tetragonal As1 Br1 Cl5 Cs2 Na1 (space group #107) was studied in r²SCAN, where its volume equals 30 Å³/atom. orthorhombic Ca1 Mg1 P1 Sb1 Sr1 (space group #36) was studied in PET-MAD-S 1.6 (machine-learned potential), where its volume equals 28 Å³/atom. Within MACE-MPA-0 (machine-learned potential), orthorhombic Ge2 Sn1 (space group #44) is found to have a volume of 27 Å³/atom. Within rev-vdW-DF2, CsKCd2SPo2 (space group Cm) (+2.4% biaxial strain in the (001) plane) is found to have a volume of 38 Å³/atom. Lu4P3Sb (space group Cmmm) was studied in HSE, where its volume equals 23 Å³/atom. Within MACE-MPA-0 (machine-learned potential), orthorhombic Al2 Ba1 S4 (space group #40) is found to have a volume of 27 Å³/atom. monoclinic Cl2 K1 (space group #12) was studied in BEEF-vdW, where its volume equals 34 Å³/atom. tetragonal Ga1 Nb1 O4 (space group #82) (under uniaxial strain of -1% in the [110] direction) was studied in PET-OMAD-S (machine-learned potential), where its volume equals 25 Å³/atom. Experiment gives unstrained Ga1 Nb1 O4 (C2) a volume of 12.59 Å³/atom (diffraction). Within rigid-ion Morse (force field), orthorhombic Al2 O5 Sn1 (space group #63) is found to have a volume of 11 Å³/atom. tetragonal Ag2 Li2 S4 Ti1 (space group #121) was studied in GGA-PBEsol, where its volume equals 20 Å³/atom. monoclinic O8 Sc4 Ti1 (space group #12) ((010) biaxial strain, ε = +1.5%) was studied in r²SCAN, where its volume equals 12 Å³/atom. Within GGA-PBEsol, tetragonal Cs1 K1 Li4 Rb2 Te4 (space group #107) is found to have a volume of 31 Å³/atom. α-NaFeO2 (space group R-3m) was studied in optPBE-vdW (remark: not the ground state), where its volume equals 11 Å³/atom. As measured, NaFeO2 (Pna21) has a volume of 13.60 Å³/atom (diffraction). Within GGA-PBEsol, rhombohedral Ag3 S1 Se3 V1 (space group #160) is found to have a volume of 27 Å³/atom. tetragonal Au1 Hf1 Nb1 Ti1 (space group #99) was studied in WC, where its volume equals 18 Å³/atom. cubic Ni1 Pd3 Si8 (space group #221) was studied in DFT-LDA, where its volume equals 15 Å³/atom. La2Y2O4TeSe (space group Amm2) (-1% biaxial strain in the (001) plane) was studied in MACE-MPA-0+D3(BJ) (machine-learned potential), where its volume equals 19 Å³/atom. Within HSE03, orthorhombic Ge1 Pb3 Sn4 (space group #25) is found to have a volume of 36 Å³/atom. Within SG4, rhombohedral Be3 Se1 Te4 Zn2 (space group #160) (under uniaxial strain of -1.5% in the [112̄0] direction) is found to have a volume of 23 Å³/atom. Within GGA-PBEsol, monoclinic As6 Mg4 P1 V1 (space group #8) is found to have a volume of 25 Å³/atom. Within r²SCAN, RbPbTlBr6 (space group P312) (-0.75% biaxial strain in the (11-20) plane) is found to have a volume of 40 Å³/atom. Within rev-vdW-DF2, tetragonal Al1 Cu1 Ni2 (space group #139) is found to have a volume of 11 Å³/atom. Within MACE-MPA-0 (machine-learned potential), In3Al2P2Sb3 (space group R3m) is found to have a volume of 29 Å³/atom. Within rVV10, trigonal Ni1 Se2 (space group #164) ((0001) biaxial strain, ε = -2.4%) is found to have a volume of 19 Å³/atom. Experiment gives unstrained Ni1 Se2 (Pa-3) a volume of 17.65 Å³/atom (diffraction). Within rigid-ion Morse (force field), rutile SnO₂ (space group #136) ((100) biaxial strain, ε = +2%) is found to have a volume of 12 Å³/atom. In experiments on unstrained SnO2 (P42/mnm), the volume is 11.92 Å³/atom (diffraction). Within OFR2, cubic Cu4 Mg1 Sc1 (space group #216) (under uniaxial strain of +2% in the [111] direction) is found to have a volume of 14 Å³/atom. tetragonal Ag1 Cd1 Cu1 S4 Sn1 (space group #82) was studied in PET-OMat-S (machine-learned potential), where its volume equals 23 Å³/atom. Within HISS, tetragonal Ga1 Mg1 Ta1 Zn1 (space group #119) is found to have a volume of 16 Å³/atom. In4SnO8 (space group C2/m) (-2.4% uniaxial strain along [001]) was studied in r²SCAN, where its volume equals 14 Å³/atom. tetragonal Al1 Ni3 (space group #139) was studied in GGA-PBEsol, where its volume equals 11 Å³/atom. Within PET-OMat-S (machine-learned potential), Co2C (space group Pnnm) is found to have a volume of 9 Å³/atom. Measurements on it find a volume of 9.38 Å³/atom (diffraction). Within PET-OMat-S (machine-learned potential), rhombohedral Al1 B2 Ba1 Ga1 O7 (space group #146) (under uniaxial strain of +1.2% in the [112̄0] direction) is found to have a volume of 16 Å³/atom.